Computed values

- half-Heusler yttrium palladium bismuthide: PBEsol (remark: doubtful: the gap is so narrow that the bands may be crossed or inverted) calculated smallest direct gap 0.033 eV; vs lab value: band gap = 0.1 eV (4.6 K, scanning tunnelling spectroscopy)
- PbSeO3 (lead selenite) [P21/m, #11]: PBEsol calculated smallest direct gap 2.820 eV; vs lab value: band gap = 3.17 eV